We ran r2SCAN meta-GGA on Sc4O3 (I4/mmm) (no spin) and found that its formation energy is -2.67 eV per atom. When rubidium dichromate (Rb2Cr2O7) (No. 15) is calculated with r2SCAN meta-GGA, the volume is 17.8 Å³ per atom. As measured, it has a volume of 17.69 Å³/atom (diffraction). We ran the study of a defect in DD-RSH-CAM (with r2SCAN's lattice and size correction) on Mg on the Ca site (Mg_Ca) in Ca2MgO3 (No. 164) and found that its defect's donor level by DD-RSH-CAM, below the conduction-band bottom is 6.18 eV and its defect's deepest level by DD-RSH-CAM, from the nearer band edge is 1.40 eV. When a (110)-oriented Ba6Pd2O surface (No. 15) is calculated with r2SCAN meta-GGA, the adsorption energy of H by r2SCAN is -0.571 eV, the adsorption energy of CO by r2SCAN is -1.63 eV and the adsorption energy of H less that of CO by r2SCAN is 1.06 eV. When SrCuBi (No. 194) is calculated with r2SCAN+rVV10, the formation energy is -0.64 eV per atom. We ran HSE06 hybrid DFT on cesium lanthanum double tungstate (CsLaW2O8) (No. 126) and found that its volume is 17.6 Å³ per atom. When a neutral Te vacancy (V_Te) in Cu3InTe4 (No. 115) is calculated with r2SCAN+rVV10, the change of the net moment by a vacancy is 0.00 μB. When a (110)-oriented Sc6Ga2N surface (No. 225) is calculated with r2SCAN meta-GGA, the work function is 2.70 eV. We ran r2SCAN+rVV10 on a (11-20)-oriented SnGe4Te4Se surface (No. 160) and found that its surface energy is 0.47 J/m². We ran r2SCAN meta-GGA on Pd5Zn2P (No. 55) and found that its volume is 14.3 Å³ per atom. We ran r2SCAN meta-GGA on BaNbS3 (No. 194) and found that its magnetic moment is 0.00 μB per atom. We ran r2SCAN meta-GGA on monoclinic wolframite-type CuWO4 (P2/c) and found that its density is 7.93 g/cm³, its energy above competing phases is 16 meV/atom and its cohesive energy is 5.65 eV/atom. When CuWO4 (P-1) is measured, the density is 7.5 g/cm³ (298 K).